Compound; Symmetry; Case; Theory; Result; lab value
rock-salt PbSe; Fm-3m, cubic; (110)-plane biaxial strain: +1.2%; vdW-DF2; average volume per atom 33.4 Å³/atom; unstrained PbSe (Fm-3m): volume 28.67 Å³/atom (298 K, diffraction)
silver magnesium gallium selenide AgMg2GaSe4; I-42m, tetragonal; -; revM11; computed smallest direct gap 6.969 eV; -
Hg3BeSeTe3; Pmm2, orthorhombic; -; r2SCAN; average volume per atom 30.4 Å³/atom; -
MgAg2GeO4; I-4, tetragonal; -; r2SCAN; average volume per atom 13.7 Å³/atom; -